When an atomically thin sheet of GeBi2Te4 (R-3m, No. 166) (thickness of 2 layers) is calculated with hybrid DFT (HSE06), the VBM depth below vacuum is 5.17 eV.
When a (010)-oriented Ta3CN2 surface (Amm2, No. 38) (d_slab = 9.2 Å) is calculated with DFT (PBE), the average nearest-neighbor distance is 2.057 angstrom, the slab thickness between the outermost nuclei is 8.266 angstrom and the minimum nearest-neighbour distance is 1.984 angstrom.
We ran r²SCAN+D3(BJ) on ordered BiSbSe0.5Te2.5 (C2/m, No. 12) and found that its average spacing between neighboring layers is 10.35 angstrom.
We ran DFT (r2SCAN) on Zr substituting for Y in YAlO3 (Imma) (1 in 8) (remark: doubtful: it includes the strain energy of another functional's geometry) and found that its substitution energy E_sub is 2.99 eV.
When an atomically thin sheet of 4H-SnS2 (thickness of 2 layers) is calculated with DFT (LDA), the cleaving energy is 0.22 J/m2.
We ran DFT (PBEsol) on Ba2CaHf3O9 (Amm2) and found that its formation energy per atom is -3.62 eV atom⁻¹.
When an atomically thin sheet of ordered GaSe0.25S0.75 (Cm, No. 8) (thickness of 3 layers) is calculated with PBE+D3(BJ), the directionally averaged hole effective mass (harmonic mean) is 3.112 m_0.
When a (100)-oriented PtGe2 surface (Pnnm, No. 58) (d_slab = 8.7 Å) is calculated with DFT (PBE), the near-Fermi-level density of states (DOS, window half-width ≈ 0.2 eV) is 0.612 states/eV per atom.
We ran PET-OMAD-S+D3(BJ) (machine-learned potential) on an As dopant on a Se site (As(Se)) (next to 3 W) in ordered Mo0.5W0.5Se2 (P-6m2, No. 187) (substituted fraction x = 1/16) and found that its substitution energy E_sub is 1.06 eV.
In the lab, MoS2 (2H monolayer, P63/mmc) shows an ionisation energy of 6.02 eV (monolayer, UPS). When an atomically thin sheet of 3R-MoS2 (R3m, No. 160) (thickness of 2 layers) is calculated with DFT (LDA) (remark: doubtful), the VBM depth below vacuum is 5.65 eV.
We ran PET-OMat-S (machine-learned potential) on a neutral Si vacancy (site 1 of 4) in Si6C5Ge (R3) (24-atom cell, from the pure elements) and found that its formation energy E_f is 4.45 eV.
We ran DFT (r2SCAN) on a (0001)-oriented Mo2P2O surface (R-3m, No. 166) (d_slab = 6.2 Å) and found that its workfunction is 4.83 eV.